Calculated properties

Ga2Al2PAs3 [Cm]; PET-OMat-S (machine-learned potential); volume: 22.9 Å³ per atom
ordered TiSi0.5Ge0.5 [Pmmm, orthorhombic], uniaxial strain ε = +0.8% along [100]; PBEsol; theoretical band gap: 0.00 eV
Zr2SiPb [Pmn21, orthorhombic], uniaxial strain ε = -3% along [010]; PBEsol; strain-induced change in total energy: 6.366 meV per atom; applied uniaxial stress (σ > 0 for tension): -3.364 GPa
K2S [Fm-3m, cubic]; PET-MAD-S 1.6+D3(BJ) (machine-learned potential); volume: 32.7 Å³ per atom [experiment: volume 33.65 Å³/atom (diffraction)]
SnGeSi2O8 [P3m1, trigonal]; rigid-ion Morse (force field) (remark: without LO-TO splitting); highest-frequency Γ mode without LO–TO splitting: 1146 cm⁻¹
GeSi11 [Cm, monoclinic]; r2SCAN (remark: doubtful); electron band mass: 0.27 m₀
SnAg2Cd [Fm-3m, cubic], at 12 GPa; r2SCAN (remark: doubtful); mean magnitude of the group velocity on the Fermi surface: 10.45 10⁵ m/s
Al3B3N4As2 [P3m1, trigonal], in the Al3B3N4P2 lattice; LDA; DOS within ~0.4 eV of EF: 0.123 states/eV per atom
Ti6CoCu [P-6m2, hexagonal]; PBE; mass density: 5.521 g/cm3; average nearest-neighbor distance ⟨dNN⟩: 2.686 angstrom; a-axis lattice constant: 5.514 angstrom; lattice parameter c: 4.679 angstrom; average of the 12 shortest interatomic distances from the Ti site: 2.799 angstrom
CsSnClI2 [Pmmm, orthorhombic]; PBE+D3(BJ); bulk modulus B: 20 GPa
BaAl2SnO6 [R32, rhombohedral]; HSE06@PBE; theoretical direct gap Eg,dir: 1.728 eV
Hf2TaTiN4 [Cmmm]; PBE; DOS within ~0.2 eV of EF: 0.415 states/eV per atom
Na3LiAl4O8 [C2]; HSEsol; theoretical band gap: 5.49 eV
NaCrSe2 [R-3m]; PBEsol; volume: 20.2 Å³ per atom [experiment: volume 20.50 Å³/atom (300 K, diffraction)]
GeSc2Se2Te2, two-dimensional structure; r2SCAN (remark: doubtful); VBM depth below vacuum: 4.92 eV
Ag2PdBr4 [P4/mmm, tetragonal]; PBEsol; min. optical phonon freq. at Γ (imag. as negative): -83.76 cm⁻¹
HfSSe, two-dimensional structure; HSE06 (remark: doubtful); E_vac − E_CBM: 4.72 eV
cinnabar-type HgSe [P3121], +4.5% biaxial strain in the (10-10) plane, other dimensions held; PBEsol (remark: doubtful); mean clamped-ion dielectric constant: 10.86; directionally averaged long-wavelength refractive index: 3.296 [experiment: unstrained HgSe (F-43m): refractive index 3.46 (at 589 nm); unstrained HgSe (zincblende, F-43m): electronic permittivity 15.9]
VW2 [Fmmm, orthorhombic], (001) plane strained biaxially by -0.8%; LDA+SOC; theoretical band gap: 0.00 eV
L12 TaCo3 [Pm-3m, cubic], (111) plane strained biaxially by +3%; RPBE; DOS within ~0.2 eV of EF: 1.000 states/eV per atom; mean magnitude of the group velocity on the Fermi surface: 2.443 10⁵ m/s
L12 Pt3Ga [Pm-3m]; CHGNet 0.3.0 (machine-learned potential); min. optical phonon freq. at Γ (imag. as negative): 19.05 cm⁻¹
CdHgTe2 [R3m]; MACE-MPA-0 (machine-learned potential); volume: 36.9 Å³ per atom
vacancy-ordered double perovskite K2SnBr6 [Fm-3m, cubic]; r2SCAN (remark: doubtful: it includes the strain energy of another functional's geometry); energy per atom referenced to the P4/mnc structure: 9.18 meV per atom
TaVN2 [Amm2, orthorhombic], (001) plane strained biaxially by +0.8%; PBE; volume: 10.0 Å³ per atom
TmSb [Fm-3m, cubic]; LDA (remark: doubtful); DOS within ~0.2 eV of EF: 4.729 states/eV per atom; mean magnitude of the group velocity on the Fermi surface: 0.743 10⁵ m/s
Sb7As [R3m, rhombohedral]; MACE-MPA-0 (machine-learned potential); formation energy: 0.01 eV per atom
Bi3AsSeSTe4, sheet, on the lattice of Bi3SbSeSTe4; PBEsol (remark: doubtful); VBM depth below vacuum: 5.27 eV
GeZrO3 [Amm2, orthorhombic]; SevenNet-l3i5 (machine-learned potential); min. optical phonon freq. at Γ (imag. as negative): -199.9 cm⁻¹
CdZnSnO4 [Pmma, orthorhombic], (001) plane strained biaxially by -0.8%; PBE; a-axis lattice constant: 6.218 angstrom; lattice constant b: 3.280 angstrom; lattice parameter c: 9.157 angstrom; mass density: 6.411 g/cm3; average nearest-neighbor distance ⟨dNN⟩: 2.057 angstrom; smallest first-neighbour distance of tin: 2.003 angstrom
lonsdaleite (C) [P63/mmc, hexagonal]; non-SCC DFTB (tight binding); volume: 5.7 Å³ per atom [experiment: volume 5.56 Å³/atom (diffraction)]
VNbO4 [P-4m2], on the lattice of AlNbO4; PBE; DOS within ~0.2 eV of EF: 0.196 states/eV per atom; spin polarisation in the vicinity of the Fermi level: 81.27 %; maximum atom-resolved spin moment: 1.917 μ_B
wurtzite-derived MgGeN2, (100) plane strained biaxially by +1%; optB88-vdW; theoretical band gap: 2.50 eV [experiment: MgGeN2 (Pna21): band gap 4.28 eV (film, optical transmittance)]